Computed values

Ge₇Si₂₅ (P1, No. 1) by r2SCAN -> K0 92 GPa
CuAlSeS (Cc, No. 9), temperature: 600, carriers: holes, doping: 19 by r2SCAN -> AMSET-calculated p-type mobility at 600 K along the axis with the second-highest mobility 8 cm²/Vs, relative contribution of polar optical phonons to hole scattering in the pure crystal at 600 K 96 %, intrinsic hole–polar-phonon scattering rate at 600 K 115.0 per ps, μh (p = 10¹⁹ cm⁻³, 600 K, AMSET) 7 cm²/Vs, AMSET electrical conductivity at 600 K for a hole concentration of 10¹⁹ cm⁻³ 12 S/cm, peak thermoelectric power factor (PF) for holes along the most favorable axis calculated with AMSET at 600 K 9.5 μW/(cm K²)
La₃Ga₅SiO₁₄ (P3, No. 143) by r2SCANh (remark: without LO-TO splitting) -> maximum zone-center phonon frequency (no LO-TO splitting) 972 1/cm
CsInI₂ (P2₁/c, No. 14) by r2SCAN+rVV10 -> total magnetic moment per atom 0.00 μB/atom
TiCd (P4/nmm, No. 129), (001) facet by r2SCAN -> E_vac − EF 4.04 eV
Bi₂CuFeO₆ (R3, No. 146) by r2SCAN+U -> crystal density 8.70 g cm⁻³, ΔE vs. competing phases 40 meV/atom
HoCd₂ (P6/mmm, No. 191) by r2SCAN -> crystal density 9.08 g cm⁻³, ΔE vs. competing phases -27 meV/atom, electronic density of states at the Fermi level N(EF) 0.64 per eV per atom
Sr₃Sc₄O₉ (R32, No. 155) by an optimally tuned hybrid (PBE-based) -> tuned fraction of short-range exact exchange 26.7 %, Wannier function spread (tuning orbital) 1.28 Å²
LiMg₃Ga₃ (Cmcm, No. 63), (130) facet by r2SCAN -> E_vac − EF 3.74 eV
Na₄CrO₅ (I4, No. 79) by r2SCAN -> atomic volume 11.9 Å³ per atom
antifluorite Mg₂C, temperature: 300 by Boltzmann equation in the hybrid HSE06 -> direction-averaged lattice thermal conductivity κ_lat at 300 K from the HSE06 phonon BTE 31.49 W/m·K, HSE06-BTE phonon thermal conductivity at 300 K, minimised over all directions 31.49 W/m·K, κph anisotropy ratio (max/min, 300 K, HSE06-BTE) 1.00, mean relative phonon linewidth at 300 K (BTE, HSE06) 2.63 %
Mg₂Cu₃Be (P6₃/mmc, No. 194) by r2SCAN -> K0 101 GPa
sulvanite-type Cu₃TaS₄ (P-43m, No. 215) by HSE06 -> calculated direct band gap 3.44 eV, calculated energy gap including spin-orbit interaction 2.89 eV [expt.: band gap = 2.75 eV (powder, optical measurement)]
Zr2RhAl3 (R-3m) by r2SCAN -> largest atomic magnetic moment 0.41 Bohr magnetons, saturation magnetization 0.16 T, modulus of the electron spin polarization P(EF) 19 %, ferromagnetic stabilization energy relative to the lowest competing magnetic order 4 meV per magnetic atom
CuGa3As2Te2 (P-4m2) by r2SCAN+rVV10 -> atomic volume 24.6 Å³ per atom
CuMgInTe₃ (C222₁, No. 20) by r2SCAN -> total magnetic moment per atom 0.00 μB/atom
TlAs₃O₈ (P-3, No. 147) by HSE06 -> formation energy per atom -1.14 eV atom⁻¹
Mg₃Nb₆O₁₁ (P-3m1, No. 164), (10-10) facet by r2SCAN -> surface energy per unit area 1.76 J/m2
Na₃NdBr₆ (R-3, No. 148), (20-25) facet by r2SCAN+rVV10 (remark: perhaps lowered by a distortion) -> surface energy per unit area 0.29 J/m2
L12 TiRh₃ by r2SCAN -> total magnetic moment per atom 0.00 μB/atom
Na₃FeO₃ (P2₁/c, No. 14) by r2SCAN -> largest atomic magnetic moment 3.53 Bohr magnetons, saturation magnetization 0.00 T, ferromagnetic stabilization energy relative to the lowest competing magnetic order -205 meV per magnetic atom
perovskite DyCrO₃, temperature: 300, grain: 50, mass of: Dy, mass: 40.0 by Boltzmann equation in r2SCAN+U, with Dy's mass set to 40 (remark: without scattering by spins) -> b-axis lattice thermal conductivity κl at T = 300 K from Boltzmann transport theory in r2SCAN+U, with one element assigned a different mass 12.61 W/m·K, lattice thermal conductivity along the c axis at 300 K (BTE, r2SCAN+U, one element's mass altered) 11.74 W/m·K, average lattice thermal conductivity for a grain size of 50 nm at 300 K (BTE, r2SCAN+U, atomic mass of one element changed) 6.84 W/m·K
Zr4CuO2 (Cmcm) by r2SCAN -> spectral width of the hyperbolic region 0.00 eV, metric chroma (C*) 3, CIELAB L* 78.9, a* value -1, CIE b* 3, lowest of the three principal plasma energies 2.74 eV
Nb₆AlC₄ (Cmcm, No. 63) by phonons alone in r2SCAN, at 300 K -> electron mean free path λ at 300 K (r2SCAN) 4.3 nm
Zr3N4 (Pnma) by r2SCAN+rVV10 -> crystal density 6.34 g cm⁻³, ΔE vs. competing phases -37 meV/atom, crystal binding energy relative to isolated atoms 7.18 eV atom⁻¹ [expt.: Zr3N4 (phase not stated): density = 5.9 g/cm³]
Zr₄N (P-3m1, No. 164), (01-14) facet by r2SCAN -> surface energy per unit area 1.82 J/m2
GaAl₂N₃ (Cmc2₁, No. 36) by r2SCAN+rVV10 -> orientation-averaged dn/dp -2.43 10⁻³ per GPa, stress-optical constant C_max 2.39 per TPa, maximum acousto-optic figure of merit M2 for longitudinal waves 0.90 10⁻¹⁵ s³/kg, maximum n⁷p²/(ρv) for Brillouin scattering 31.1 10⁻⁹ m² s/kg
In2SbAs (I-42d) by HSE06 -> calculated bandgap energy 0.32 eV [expt.: InAs0.50Sb0.50 (alloy, zinc blende, F-43m): band gap = 0.11 eV (film, 5 K, magneto-infrared transmission)]
MgHgTe₂ (I-42d, No. 122) by an independent-particle absorption spectrum (r2SCAN+rVV10, shifted to HSE06's gap) -> maximum theoretical power conversion efficiency (PCE) of a solar absorber layer 30 nm thick 10.13 %, calculated energy of the absorption threshold above the fundamental gap 0.04 eV, birefringence value (Δn) at λ = 589 nm 0.032, index of refraction at 589 nm 3.19
Sr2CaTeO6 (P21/c) by r2SCAN -> total magnetic moment per atom 0.00 μB/atom
rhombohedral Al₄C₃, temperature: 300 by Boltzmann equation in PET-MAD, on a structure that the potential relaxed and DFT didn't -> off-diagonal fraction κOD/κL at 300 K (phonon Boltzmann transport, MLFF) 1.00 %, relative contribution of four-phonon processes to the scattering of heat-carrying modes at 300 K, from the Boltzmann transport equation with a machine-learned potential 4.0 %, mean free path above which phonons carry half of the heat at 300 K (Boltzmann transport, machine-learned potential) 50.7 nm, lattice thermal conductivity κa at 300 K (Boltzmann transport, ML potential) 30.36 W/m·K, bb component of the lattice thermal conductivity tensor at 300 K (BTE with MLIP force constants) 30.36 W/m·K, phonon thermal conductivity along the c axis at 300 K from the BTE with an ML potential 28.20 W/m·K
MgSn₂O₃ (Pnma, No. 62) by strained cells' levels (r2SCAN, without spin-orbit coupling) -> hole deformation potential Ξh 1.8 eV